Computed values

PBEsol run on Al₃InGe₄O₁₄ in #166 finished: volume = 9.6 Å³/atom
mBEEF run on (11-20) CdZn₄S₂Se₃ surface in #160, 7.9 Å film finished: electron affinity = 3.84 eV
optB86b-vdW+U run on magnesium boronitride in #123, Ni dopant on a B site (NiB), 1 in 4 (remark: doubtful: the moment doesn't fit the electron count, so bands are partly filled on this k-mesh) finished: net spin moment of the cell = 2.042 μB, largest spin moment on one atom = 1.231 μB
OFR2 run on WTi₂S₆ in #162 finished: density of states within about 0.4 eV of the Fermi level = 0.457 states/eV per atom, spin polarisation near the Fermi level = 12.00 %, largest spin moment on one atom = 0.990 μB
sX-LDA run on Al2PAs in Pca21, (100) surface, 10.2 Å film finished: computed smallest direct gap = 1.862 eV
PBEsol run on VO2 in I4/m, (100) surface, 5.0 Å film finished: magnetic moment = 0.33 μB/atom
r²SCAN run on Y₆Ru₅Ag, (001)-oriented slab, about 7 Å thick ({110} on the underlying cubic axes), with Rh for the outermost Ru finished: computed band gap = 0.00 eV
PBEsol run on Pb₃CdSn₂S₆ in #2, Bi dopant on a Pb site (BiPb) (site 1 of 2), 1 in 9 finished: lattice constant a = 4.114 Å, lattice constant b = 8.190 Å, lattice constant c = 9.157 Å, mean distance from the doped site to its 6 nearest neighbours = 2.844 Å, change in volume per atom = 0.014 %
PET-MAD-S 1.6 (machine-learned potential) run on Nb₇AlB₆ in #2, far pair (remark: doubtful: the cell, or its vacuum, may be too small for this result) finished: interaction energy of the pair (negative for attraction) = -0.154 eV
TASK run on RhTeBr in #12, ultrathin sheet, 3 layers finished: ionization potential = 5.22 eV
r²SCAN+D3(BJ) run on K₄AgAuP₂ in #12, neutral P-on-Ag antisite defect (PAg), 32-atom cell, from the pure elements (remark: doubtful: it includes the strain energy of another functional's geometry) finished: formation energy = 0.73 eV
AM05 run on GaSn₇Si₆Ge₁₀ in #1, middle pair (remark: doubtful: it includes the strain energy of another functional's geometry) finished: interaction energy of the pair (negative for attraction) = 0.134 eV
PBEsol+DMFT run on Ti₄NiGaN₂ in #187 finished: largest lasting moment of a d shell in the paramagnet = 0.120 μB, largest instantaneous moment of a d shell = 1.550 μB
HSE06 run on two-layer pseudowollastonite (monocalcium silicate) in #15, Sn dopant on a Si site (SnSi) (site 1 of 2), 1 in 6 finished: substitution energy = 5.81 eV
r²SCAN run on Zr₃RhCu₂Al₃ in #189, Ga dopant on an Al site (GaAl), 11.1% Ga finished: density of states within about 0.4 eV of the Fermi level = 0.697 states/eV per atom
PBEsol+DMFT run on Mn₄PAs₃ in #6, Ti dopant on a Mn site (TiMn) (site 2 of 4), 1 in 16 finished: largest lasting moment of a d shell in the paramagnet = 1.832 μB, largest instantaneous moment of a d shell = 2.515 μB
PBEsol run on Zr₂NiSi₂ in #12, Sb dopant on a Si site (SbSi) (4-fold site), 1 in 12 finished: density of states within about 0.4 eV of the Fermi level = 0.551 states/eV per atom
MACE-MPA-0 (machine-learned potential) run on (100) Sc₂Al₃Ge₂ surface in #12, 4.8 Å film finished: surface energy = 1.05 J/m2
r²SCAN run on Pd7Cu5, (100) film, about 7 Å thick ({10-10} on the underlying hexagonal axes), with Zn for the outermost Cu finished: work function = 4.92 eV
HSE06 run on ThPt2B2C in I4/mmm, (100) surface, 5.7 Å film finished: computed band gap = 0.00 eV [measured: bulk ThPt2B2C (I4/mmm): band gap = 0 eV (a metal, no gap)]
optB88-vdW run on RbTaSBr₄ in #5, neutral O interstitial defect (Oᵢ), 28-atom cell, from the pure elements (remark: doubtful: it includes the strain energy of another functional's geometry) finished: formation energy = -1.26 eV
PBEsol run on Nb2W3Mo4 in P-3m1, (11-20) surface, 6.7 Å film finished: surface energy = 3.28 J/m2
r²SCAN run on Al8C2S3O5 in P1 finished: electron effective mass = 0.40 m_e
PBEsol run on Li2O in P42/mnm, (100) surface, 10.7 Å film finished: computed smallest direct gap = 2.154 eV
HSE06 run on (100) MgHg₂Se₃ surface in #44, 6.5 Å film finished: computed band gap = 2.07 eV
HISS run on TlPS₃ in #71 finished: computed smallest direct gap = 3.325 eV
vdW-DF2 run on HfCr2Al5 in C2/m, Nb substituting for Hf, 1 in 4 (remark: doubtful: it includes the strain energy of another functional's geometry) finished: substitution energy = -1.55 eV
HSE06 run on Ti₃Cu₄ in #139, Sc dopant on a Ti site (ScTi) (10-fold site), 1 in 15 (remark: doubtful: it includes the strain energy of another functional's geometry) finished: substitution energy = -0.26 eV
HSE06 run on Mo3MnGa2C2 in P3m1, (11-20) surface, 6.0 Å film finished: density of states within about 0.2 eV of the Fermi level = 0.314 states/eV per atom, spin polarisation near the Fermi level = 20.08 %, largest spin moment on one atom = 3.679 μB
r²SCAN run on copper indium disulfide in #160, neutral S vacancy (VS) (next to 1 Cu and 3 In), 28-atom cell finished: mean outward shift of the defect site's first shell of neighbours = -0.183 Å, largest shift of a host atom = 0.400 Å
PBEsol run on (001) MgZnS₂ surface in #62, 13.7 Å film finished: electron affinity = 3.59 eV
WC run on Na2Pd3O4 in Immm, neutral Na vacancy, 36-atom cell finished: computed gap between filled and empty levels = 0.000 eV